Calculated properties

With LDA, we obtain for BaGeF4 (space group No. 129) a calculated smallest direct gap of 3.821 eV.
In experiments on MgSiN2 (Pna21), the smallest direct gap is 6.35 eV (film, optical transmittance). Calculations on orthorhombic MgSiN2 ([100] axis strained uniaxially by -1%) with PBE yield a calculated smallest direct gap of 4.450 eV.
Calculations on LaAgO2 (space group R-3m) (-2% uniaxial strain along [0001]) with HSE06@PBE yield a calculated smallest direct gap of 4.266 eV.
Calculations on Al2AsSb (space group No. 160) ([0001] axis strained uniaxially by -3%) with r2SCAN+rVV10 yield a calculated smallest direct gap of 0.874 eV.